DFT results

Formula; Symmetry; System; Theory; Remark; Formation energy [eV/atom]; measured
SrScS2; #74; ordered, space group C2/m; PET-OMat-S (machine-learned potential); -; -1.9; -
CaAgBi; #194; -; r2SCAN+SOC; -; -0.6; -
Co4CdIn3; #123; -; DFT-LDA; doubtful: it includes the strain energy of another functional's geometry; 0.1; -
Na2ScSbSe4; #10; -; HSE06 hybrid DFT; doubtful: it includes the strain energy of another functional's geometry; -1.2; -
IrGa; #62; -; r2SCAN meta-GGA; -; -0.4; IrGa (Pm-3m): formation enthalpy = -86.6 kJ/mol, or -0.4488 eV/atom (298 K, direct synthesis calorimetry)
Pb2Zn2STe3; #160; -; PET-OMAD-S (machine-learned potential); -; -0.3; -
Nb2Sn; #194; -; AM05; doubtful: it includes the strain energy of another functional's geometry; -0.1; -
SnCdS2; #164; -; WC; -; -0.4; -
Hf2Ir; #140; -; r2SCAN meta-GGA; -; -0.8; -
FeSi5; #140; -; DFT-LDA; doubtful: it includes the strain energy of another functional's geometry; 0.0; -
YClAt2; R3m; -; DFT (PBEsol); doubtful: it includes the strain energy of another functional's geometry; -1.6; -
NiFe; #221; -; r2SCAN meta-GGA; -; 0.0; -